First-principles data

Calculations on N2Se3O in Cc, #9 with rev-vdW-DF2 yield a heat of formation of 0.37 eV/atom.

Calculations on In6P3NSb2 in P3m1, #156 with r²SCAN yield a heat of formation of -0.11 eV/atom.

With CAM-B3LYP, we obtain for the platinum palladium sulfide Pt5PdS12 in C2/m, #12 (+0.8% [100] uniaxial strain) a calculated minimum direct band gap of 3.755 eV.

With MACE-MPA-0 (machine-learned potential), we obtain for the barium cadmium oxide Ba3CdO4 in Cmmm, #65 a heat of formation of -2.17 eV/atom.

With SevenNet-l3i5 (machine-learned potential), we obtain for the barium iron cobalt phosphide BaFeCoP2 in C2, #5 a heat of formation of -0.87 eV/atom.

With PET-OMat-S (machine-learned potential), we obtain for CoPb8 in P-62m an isotropic shear modulus μ (Hill approximation) of 4.05 GPa, a polycrystalline Young's modulus (Hill) of 11.72 GPa, a c11 of 39.82 GPa, a c12 of 38.34 GPa, a c13 of 34.75 GPa and a c33 of 43.07 GPa.

With r²SCAN+SOC, we obtain for intermetallic BaLa2Ir in R-3m, #166 a density of states within about 0.2 eV of the Fermi energy of 0.894 states/eV per atom.

Calculations on the magnesium scandium zirconium oxide MgSc2ZrO in P4/mmm, #123 with mBEEF yield a heat of formation of -1.23 eV/atom.

With r²SCAN, we obtain for intermetallic Pt7Ni in Fm-3m, #225 a density of states within about 0.2 eV of the Fermi energy of 1.398 states/eV per atom, a DOS spin polarization near EF of -32.42 % and a maximum atom-resolved spin moment of 1.123 μ_B.

Calculations on body-centered cubic V (+0.75% [111] uniaxial strain) with MEAM (force field) yield an elastic strain energy of 0.317 meV atom⁻¹ and a longitudinal stress in uniaxial tension (+) or compression (−) of 0.999 GPa.

With rev-vdW-DF2, we obtain for the tungsten selenide WSe2 in P-6m2, #187 a harmonic average of the effective mass of holes over crystal directions of 1.001 m_e. In experiments on WSe2 (monolayer, P63/mmc), the hole mass is 0.45 m_e (monolayer, temperature dependence of Shubnikov-de Haas oscillation amplitude).

Calculations on the hafnium boride HfB12 in Fm-3m, #225 with LDA yield a cell volume per atom of 7.5 Å³ per atom.

With GGA-PBEsol, we obtain for the palladium sulfide PdS in P6_3/mmc, #194 (+1% isotropic strain within the (0001) plane) a lowest zone-center optical phonon frequency (negative if imaginary) of 80.81 1/cm.

With EAM (force field), we obtain for Mo6Co7 mu phase (+0.8% [0001] uniaxial strain) a cell volume per atom of 13.7 Å³ per atom. As measured, unstrained Mo6Co7 (R-3m) has a volume of 12.90 Å³/atom (diffraction).

Calculations on Mg2ZnGe2O7 in P-42_1m, #113 with r²SCAN yield a calculated minimum direct band gap of 2.988 eV.

Calculations on C2N4O4S3 in C2/c, #15 (P = 4.5 GPa) with LDA yield a conduction-band effective mass of 1.76 m_e.

With MACE-MPA-0 (machine-learned potential), we obtain for Ba3ScO in Pm-3m a bulk modulus K of 23 GPa.

With HSE06, we obtain for intermetallic CaLaZn in I4mm, #107 (+1.6% [100] uniaxial strain) a calculated bandgap of 0.00 eV.

Calculations on InGa2NAsP in Pm, #6 with MS0 (remark: doubtful: it includes the strain energy of another functional's geometry) yield a heat of formation of -0.20 eV/atom.

Calculations on Cd5ZnSe4Te2 in P3m1, #156 with SOGGA yield a bulk modulus K of 50 GPa.

With Stillinger-Weber (force field), we obtain for the zinc telluride ZnTe in P6_422, #181 (-1.2% isotropic strain within the (11-20) plane) (remark: doubtful: it relaxed to a cell whose proportions differ from the given one's by over 8%) an elastic strain energy of 1.680 meV atom⁻¹ and a mean in-plane normal stress in the tension-positive convention of -0.898 GPa.

Calculations on Cd6S2SeTe3 in Cm, #8 (-2% isotropic strain within the (001) plane) with GGA-PBEsol (remark: doubtful: the gap is so narrow that the bands may be inverted) yield a harmonic average of the effective mass of holes over crystal directions of 0.109 m_e.

With r²SCAN, we obtain for B5P2BiSb2 in R3m a cell volume per atom of 16.0 Å³ per atom.

Calculations on Mo2V2S3Te5 in P3m1, #156 with HSE06 yield a density of states within about 0.4 eV of the Fermi energy of 0.126 states/eV per atom, a DOS spin polarization near EF of -4.18 % and a maximum atom-resolved spin moment of 1.392 μ_B.

With r²SCAN, we obtain for CsAlTe2 in Immm (at 8 GPa) a cell volume per atom of 31.2 Å³ per atom.

With LDA, we obtain for RbLiH2Br2Cl2 in C2, #5 (-1.2% [010] uniaxial strain) a harmonic average of the effective mass of holes over crystal directions of 2.232 m_e.

With MACE-MPA-0 (machine-learned potential), we obtain for CoPd5 in C2/m a bulk modulus K of 154 GPa.

With EAM (force field), we obtain for intermetallic Fe2Pt3Co7 in C2/m, #12 an isotropic shear modulus μ (Hill approximation) of 50.96 GPa, a polycrystalline Young's modulus (Hill) of 140.1 GPa, a Poisson's ratio from the Hill-averaged bulk and shear moduli of 0.375, a polycrystalline longitudinal elastic wave velocity vl of 4.432 km/s, a transverse sound velocity vt of the polycrystalline aggregate of 1.984 km/s and a Debye temperature ΘD from the average sound velocity of 292.2 K.

Calculations on Cd4Zn6TeS3Se6 in Pm, #6 with GGA-PBEsol yield a heat of formation of -0.60 eV/atom.

With HSE06, we obtain for CaOF in C2/m (+3.6% biaxial strain in the (001) plane, other dimensions held) an average nearest-neighbour interatomic distance of 2.085 Å, a shortest Ca–X distance (X in the first shell) of 2.367 Å and a largest Ca–ligand distance in the first coordination shell of 2.514 Å.

With GGA-PBEsol, we obtain for intermetallic BaNiPb3 in I4mm, #107 (remark: without LO-TO splitting) a highest phonon wavenumber at q = 0 (without LO–TO splitting) of 181 1/cm.

Calculations on TaPt2S3Se3 in Cm, #8 with r²SCAN+D3(BJ) yield a heat of formation of -0.61 eV/atom.